{"formula": "wurtzite AlN", "sg": "P63mc", "case": "-1.5% uniaxial strain along [1-100]", "expt.": "unstrained AlN (P63mc): thermal conductivity = 316 W/(m K) (single crystal, 295 K); unstrained AlN (hexagonal, P63mc): thermal conductivity = 285 W/(m K); unstrained AlN (wurtzite, P63mc): thermal conductivity = 180 W/(m K) (ceramic)", "xc": "PET-MAD-S 1.6 (machine-learned potential)", "mean κ_lat (T = 300 K) [W m⁻¹ K⁻¹]": 287.4, "κ_lat ⊥ c at 300 K [W m⁻¹ K⁻¹]": 290.1, "c-axis κ_lat at 300 K [W m⁻¹ K⁻¹]": 281.9, "average lattice thermal conductivity of the isotopically pure crystal at 300 K [W m⁻¹ K⁻¹]": 287.8}
{"formula": "KZnAs", "sg": "P63/mmc", "case": "+1.5% uniaxial strain along [0001]", "xc": "PET-OMat-S (machine-learned potential)", "mean κ_lat (T = 300 K) [W m⁻¹ K⁻¹]": 3.076, "κ_lat ⊥ c at 300 K [W m⁻¹ K⁻¹]": 4.025, "c-axis κ_lat at 300 K [W m⁻¹ K⁻¹]": 1.178, "average lattice thermal conductivity of the isotopically pure crystal at 300 K [W m⁻¹ K⁻¹]": 3.121}
{"formula": "GaBP2", "sg": "P3m1", "xc": "PET-OMat-S (machine-learned potential)", "remark": "doubtful", "mean κ_lat (T = 300 K) [W m⁻¹ K⁻¹]": 44.33, "κ_lat ⊥ c at 300 K [W m⁻¹ K⁻¹]": 45.56, "c-axis κ_lat at 300 K [W m⁻¹ K⁻¹]": 41.87, "average lattice thermal conductivity of the isotopically pure crystal at 300 K [W m⁻¹ K⁻¹]": 46.84}
{"formula": "GaBPSb", "sg": "P3m1", "xc": "PET-OMAD-S (machine-learned potential)", "remark": "doubtful", "mean κ_lat (T = 300 K) [W m⁻¹ K⁻¹]": 54.51, "κ_lat ⊥ c at 300 K [W m⁻¹ K⁻¹]": 61.19, "c-axis κ_lat at 300 K [W m⁻¹ K⁻¹]": 41.13, "average lattice thermal conductivity of the isotopically pure crystal at 300 K [W m⁻¹ K⁻¹]": 56.92}
{"formula": "half-Heusler lithium zinc phosphide", "case": "-1.5% uniaxial strain along [111]", "xc": "PET-OMAD-S (machine-learned potential)", "mean κ_lat (T = 300 K) [W m⁻¹ K⁻¹]": 9.559, "κ_lat ⊥ c at 300 K [W m⁻¹ K⁻¹]": 9.473, "c-axis κ_lat at 300 K [W m⁻¹ K⁻¹]": 9.729, "average lattice thermal conductivity of the isotopically pure crystal at 300 K [W m⁻¹ K⁻¹]": 9.763}
{"formula": "antifluorite sodium selenide", "case": "+1.5% uniaxial strain along [001]", "xc": "PET-OMAD-S (machine-learned potential)", "mean κ_lat (T = 300 K) [W m⁻¹ K⁻¹]": 3.233, "κ_lat ⊥ c at 300 K [W m⁻¹ K⁻¹]": 3.230, "c-axis κ_lat at 300 K [W m⁻¹ K⁻¹]": 3.240, "average lattice thermal conductivity of the isotopically pure crystal at 300 K [W m⁻¹ K⁻¹]": 3.261}
{"formula": "AlIn2N3", "sg": "I-4m2", "case": "+1.2% uniaxial strain along [001]", "xc": "PET-OMat-S (machine-learned potential)", "mean κ_lat (T = 300 K) [W m⁻¹ K⁻¹]": 64.82, "κ_lat ⊥ c at 300 K [W m⁻¹ K⁻¹]": 74.40, "average lattice thermal conductivity of the isotopically pure crystal at 300 K [W m⁻¹ K⁻¹]": 65.35}
{"formula": "ordered Cd0.5Zn0.5Se", "sg": "P-4m2", "case": "at 6 GPa", "xc": "PET-OMat-S (machine-learned potential)", "mean κ_lat (T = 300 K) [W m⁻¹ K⁻¹]": 4.644, "κ_lat ⊥ c at 300 K [W m⁻¹ K⁻¹]": 4.838, "c-axis κ_lat at 300 K [W m⁻¹ K⁻¹]": 4.255, "average lattice thermal conductivity of the isotopically pure crystal at 300 K [W m⁻¹ K⁻¹]": 4.725}
{"formula": "GeC (germanium carbide)", "sg": "R-3m", "case": "+1% uniaxial strain along [1-100]", "xc": "PET-MAD-S 1.6 (machine-learned potential)", "mean κ_lat (T = 300 K) [W m⁻¹ K⁻¹]": 98.07, "κ_lat ⊥ c at 300 K [W m⁻¹ K⁻¹]": 113.4, "c-axis κ_lat at 300 K [W m⁻¹ K⁻¹]": 67.36, "average lattice thermal conductivity of the isotopically pure crystal at 300 K [W m⁻¹ K⁻¹]": 165.3}
{"formula": "MgGeN2 (magnesium germanium nitride)", "sg": "P3m1", "case": "+0.8% biaxial strain in the (0001) plane", "xc": "PET-MAD-S 1.6 (machine-learned potential)", "mean κ_lat (T = 300 K) [W m⁻¹ K⁻¹]": 49.52, "κ_lat ⊥ c at 300 K [W m⁻¹ K⁻¹]": 53.71, "c-axis κ_lat at 300 K [W m⁻¹ K⁻¹]": 41.13, "average lattice thermal conductivity of the isotopically pure crystal at 300 K [W m⁻¹ K⁻¹]": 54.90}
{"formula": "zinc-blende gallium phosphide", "sg": "F-43m", "expt.": "thermal conductivity = 77 W/(m K) (zincblende, 298 K)", "xc": "PBEsol", "mean κ_lat (T = 300 K) [W m⁻¹ K⁻¹]": 102.8, "average lattice thermal conductivity of the isotopically pure crystal at 300 K [W m⁻¹ K⁻¹]": 115.2}
{"formula": "C", "sg": "Fd-3m", "case": "-0.8% biaxial strain in the (001) plane", "expt.": "unstrained C (Fd-3m): thermal conductivity = 2400 W/(m K) (single crystal, 295 K); unstrained C (diamond, Fd-3m): thermal conductivity = 2000 W/(m K) (293 K), thermal conductivity = 2000 W/(m K) (type I)", "xc": "PET-OMAD-S (machine-learned potential)", "mean κ_lat (T = 300 K) [W m⁻¹ K⁻¹]": 2193, "κ_lat ⊥ c at 300 K [W m⁻¹ K⁻¹]": 2186, "c-axis κ_lat at 300 K [W m⁻¹ K⁻¹]": 2209, "average lattice thermal conductivity of the isotopically pure crystal at 300 K [W m⁻¹ K⁻¹]": 2928}